Calculations on Cs₂MnO₃ (space group C2/m, monoclinic) with r2SCAN yield a maximum on-site magnetic moment of 2.07 μ_B, a saturation magnetisation μ_0M_s of 0.00 T and an energy advantage of parallel spin alignment over the best alternative arrangement of -219 meV per magnetic atom.

Measurements on Cr2O3 (corundum, R-3c) find a smallest direct gap of 3.2 eV (film, 300 K, UV-Vis-IR absorption). Calculations on Cr2O3 (space group R-3c) with HSE06 yield a calculated minimum vertical gap between the valence and conduction bands of 4.56 eV.

Calculations on MgCo₂Sn (space group Fm3̄m, cubic) with r2SCAN yield a maximum on-site magnetic moment of 1.21 μ_B, a saturation magnetisation μ_0M_s of 0.00 T, an unsigned degree of spin polarisation at E_F of 0.0 % and an energy advantage of parallel spin alignment over the best alternative arrangement of -73 meV per magnetic atom.

Calculations on G-phase Ta₆Co₁₆Si₇ with r2SCAN yield a net magnetic moment μ of 0.00 μ_B/atom.